Calculated properties

zirconium nickel germanide ZrNiGe (space group P4/nmm), at a pressure of 5 GPa by DFT (r2SCAN) → change in volume -2.990 %
Pt2CuZn intermetallic (space group Pmmm) by WC → formation energy -0.36 eV/atom
gamma-Ni2SiO4, at a pressure of 10 GPa by PBEsol+SOC → magnetic moment 0.57 μB/atom
Zr8Cu2AsP (space group P4/m), at a pressure of 20 GPa by DFT (r2SCAN) → change in volume -11.90 %
Sc2Pt8Bi (space group P4/mmm) by OFR2 → volume 17.0 Å³/atom
NaPuCO5 (space group P63/mmc) by HISS → magnetic moment 0.38 μB/atom
molybdenum iron telluride MoFe3Te4 (space group P-43m) by MACE-MPA-0 (machine-learned potential) → shear modulus (Hill average) 11.73 GPa, Young's modulus (Hill average) 28.71 GPa, elastic constant C11 29.34 GPa, elastic constant C12 11.33 GPa, elastic constant C44 14.00 GPa, Poisson's ratio (Hill average) 0.224
lithium uranium oxide Li6UO6 (space group R-3m), +2% (0001) biaxial strain by DFT (r2SCAN) (remark: doubtful) → hole mass (harmonic mean over directions) 2.526 m_e
titanium niobium telluride Ti2NbTe4 (space group C2/m) by hybrid DFT (HSE06) (remark: doubtful: the run may have ended in a false, metastable or unconverged electronic or spin state) → magnetic moment 0.20 μB/atom
BaYNaTe3 (space group Cmcm) by PET-OMAD-S (machine-learned potential) → lowest optical phonon at the zone centre (negative if imaginary) 32.77 cm⁻¹
Ni3Au4 intermetallic (space group I4/mmm), spins antiparallel between neighbouring (100) planes by DFT (r2SCAN) → magnetic moment 0.00 μB/atom
Ga3BN2As2 (space group Pm) by DFT (r2SCAN) → density 5.699 g/cm³, mean distance to the nearest neighbour 1.911 Å, lattice constant a 4.882 Å, lattice constant b 3.441 Å, lattice constant c 6.901 Å, β of the conventional cell 91.04 °
B2 MgLa (space group Pm-3m) by TPSS → volume 30.6 Å³/atom [expt.: volume 31.17 Å³/atom (diffraction)]
L12 Ni3Sn (space group Pm-3m), +0.5% (001) biaxial strain by OFR2 (remark: doubtful: the average over energy may be far from the value at the Fermi level itself, and can even change the other way) → density of states within about 0.2 eV of the Fermi level 0.688 states/eV per atom
Zn2SnSiO6 (space group R3) by DFT (PBEsol) (remark: without LO-TO splitting) → highest zone-center phonon 743 cm-1
FeCo3Al2 (space group P4/mmm) by PBEsol+SOC → calculated band gap 0.00 eV
Cu6Si2O7 (space group C2/m) by DFT (PBEsol) → volume 11.1 Å³/atom
UAu2 intermetallic (space group P6/mmm) by DFT (r2SCAN) (remark: not the ground state; doubtful: it relaxed to a cell whose proportions differ from the given one's by over 8%) → magnetic moment 0.80 μB/atom
HfPd8 intermetallic (space group I4/mmm), uniaxial strain ∥ [001]: +2% by DFT (r2SCAN) → volume 15.4 Å³/atom
Pt (space group Fm-3m), uniaxial strain ∥ [001]: -3.6% by BLYP → density of states within about 0.2 eV of the Fermi level 2.008 states/eV per atom, mean Fermi velocity 3.760 10⁵ m/s, energy relative to the unstrained cell 4.763 meV/atom, uniaxial stress, positive in tension -2.481 GPa
magnesium copper fluoride MgCu2F6 (space group P-31m) by DFT (PBEsol) → volume 11.1 Å³/atom
YCo intermetallic (space group Cmcm) by WC → volume 19.0 Å³/atom
copper cobalt tin selenide CuCoSnSe4 (space group Imma) by hybrid DFT (HSE06) → calculated smallest direct gap 0.719 eV
MgZn3S2Se2 (space group R3m) by DFT (PBEsol) → shear modulus (Hill average) 25.54 GPa, Young's modulus (Hill average) 67.84 GPa, elastic constant C11 108.2 GPa, elastic constant C12 47.87 GPa, elastic constant C13 40.94 GPa